Experiment gives Mg2GeO4 (Fd-3m) a refractive index of 1.769 (powder, at 589 nm, grain immersion in white light). GGA-PBEsol predicts that Mg2GeO4 (magnesium orthogermanate) in I-42d, No. 122 has an average high-frequency dielectric constant of 3.034, a directionally averaged long-wavelength refractive index of 1.742 and a linear birefringence (e-ray index minus o-ray index) of -0.015. Measurements on undoped ZnS (4H, P63mc) find a band gap of 3.85 eV. vdW-DF predicts that Al substituting for Zn (site 2 of 2) in 4H-ZnS in P63mc (6.25% Al) has a calculated largest Eg near the Fermi energy of 1.998 eV and a calculated highest occupied to lowest unoccupied eigenvalue gap of 0.000 eV. r2SCAN+D3(BJ) predicts that ZrCl3 (zirconium trichloride) in P63/mcm, No. 193 (remark: doubtful) has a near-Fermi-level density of states (DOS, window half-width ≈ 0.4 eV) of 0.498 states/eV per atom. r2SCAN+rVV10 gives a two-dimensional crystal of 2H-tungsten ditelluride (1L) an energy of cleavage of 0.4 J m⁻². DFT-LDA gives CrPSe4 in C2/m, No. 12 a mean atomic volume of 22 Å^3/atom. WC gives a two-dimensional crystal of CrNbSe4 in Pmn21, No. 31 (1L) an electron work function of 5.2 eV. r²SCAN predicts that Sr2CuO4 in I4/mmm, No. 139 has a formation energy from the elements of -2.1 eV/atom. Experimentally, bulk PbO (tetragonal alpha-PbO, P4/nmm) has a band gap of 1.9 eV (optical measurement). HSE06@PBE predicts that a two-dimensional crystal of alpha-lead(II) oxide in P4/nmm, No. 129 (2 monolayers) has a calculated VBM–CBM gap of 2.9 eV. r2SCAN+rVV10 predicts that a FeRu(001) slab in Fd-3m, No. 227 (7.3 Å thick film) (remark: not the ground state; doubtful) has an electron work function of 4.7 eV. r²SCAN gives the (110) surface of anatase IrO2 in I41/amd (8.2 Å film) an electron work function of 6.3 eV. GGA-PBE predicts that CaHCl (calcium hydride chloride) in P63/mmc, No. 194 has a lattice parameter along the a axis of 3.847 angstrom and a unit-cell parameter c of 8.171 angstrom. DFT-LDA predicts that a neutral missing oxygen atom (V_O) in Ba2LiOsO6 in Fm-3m, No. 225 (supercell size: 30 atoms) (remark: doubtful) has a near-Fermi-level density of states (DOS, window half-width ≈ 0.4 eV) of 0.517 states/eV per atom. GGA-PBEsol predicts that the (010) surface of Sc4InN5 in Immm (6.8 Å film) has an E_vac − E_CBM of 3.2 eV. GGA-PBE gives YIrC2 in Amm2, No. 38 a mean atomic volume of 14 Å^3/atom. DFT-LDA predicts that a cadmium-for-aluminum substitution (Cd_Al) in InAlAsSb in Pmm2, No. 25 (doped with 12.5% cadmium) has a calculated highest occupied to lowest unoccupied eigenvalue gap of 0.000 eV. r²SCAN gives Hf2VC3 in Immm, No. 71 (remark: doubtful: it includes the strain energy of another functional's geometry) a formation energy from the elements of -0.9 eV/atom. GGA-PBEsol predicts that a CsRbSe(100) slab in P4/nmm, No. 129 (11.5 Å thick film) has an average nearest-neighbor distance of 3.428 angstrom, a vertical distance between the film's topmost and bottommost nuclei of 9.017 angstrom and a closest atom–atom distance of 3.339 angstrom. WC gives a silicon-for-aluminum substitution (Si_Al) in PbAl2O4 (lead aluminate) in Ama2, No. 40 (1 in every 12 substituted) (remark: doubtful: it includes the strain energy of another functional's geometry) a substitution energy E_sub of 1.6 eV. r2SCAN+rVV10 predicts that LiPd2Sn in Fm-3m, No. 225 has a near-Fermi-level density of states (DOS, window half-width ≈ 0.2 eV) of 0.381 states/eV per atom and an average electron speed at the Fermi level of 9.093 10⁵ m/s. rev-vdW-DF2 predicts that a neutral missing selenium atom (V_Se) (next to 1 Mo and 2 Ti) in TiMo3S4Se4 in Pmm2, No. 25 (supercell size: 24 atoms) has a near-Fermi-level density of states (DOS, window half-width ≈ 0.4 eV) of 0.225 states/eV per atom. r²SCAN predicts that a carbon-for-nitrogen substitution (C_N) in ScTaN2 in P63/mmc, No. 194 (1 in every 16 substituted) has a near-Fermi-level density of states (DOS, window half-width ≈ 0.4 eV) of 0.140 states/eV per atom. r2SCAN+rVV10 gives a two-dimensional crystal of PbBr2 (lead(II) bromide) an E_vac − E_CBM of 4.1 eV. GGA-PBEsol gives a scheelite zirconium germanate(001) slab (5.3 Å thick film) a surface energy σ of 1.1 J m⁻². As measured, the (110) surface of GaP (F-43m) has an ionisation energy of 5.95 eV ((110) face). revPBE predicts that a (110) slab of GaP (gallium phosphide) (5.8 Å thick film) has an E_vac − E_VBM of 5.2 eV. MACE-MPA-0 (machine-learned potential) gives Li2Ag in R3m, No. 160 an elastic tensor component C44 of 7.05 GPa, a νH of 0.367, a longitudinal sound speed in the polycrystalline material of 3.332 km/s, a transverse sound velocity vt of the polycrystalline aggregate of 1.528 km/s and a θD^el of 196.3 K. MACE-MPA-0 (machine-learned potential) gives a neutral missing magnesium atom (V_Mg) in wurtzite magnesium oxide in P63mc, No. 186 (magnesium-rich, 36 atoms/cell) a formation energy E_f of 7.1 eV. MACE-MPA-0 (machine-learned potential) gives HfSnSe2Te2 in Pm, No. 6 (remark: doubtful: it includes the strain energy of another functional's geometry) a formation energy from the elements of -0.6 eV/atom. PBE0 gives Ac2O2BrCl in P4mm, No. 99 a calculated VBM–CBM gap of 6.4 eV. GGA-PBEsol predicts that Li2BiNbO6 in C2/m, No. 12 has a formation energy from the elements of -1.9 eV/atom. r2SCAN+D3(BJ) gives a H4NF-I(10-10) slab (3.8 Å thick film) a surface energy σ of 0.2 J m⁻². GGA-PBEsol gives Y2O2Te (yttrium oxytelluride) in I4/mmm, No. 139 a static relative permittivity of 22. GGA-PBE gives a tin-for-bismuth substitution (Sn_Bi) (site 2 of 4) in a sheet of Bi4SSe5 (1 in every 8 substituted) (remark: doubtful: the moment doesn't fit the electron count, so bands are partly filled on this k-mesh) a calculated largest Eg near the Fermi energy of 0.285 eV and a calculated highest occupied to lowest unoccupied eigenvalue gap of 0.000 eV.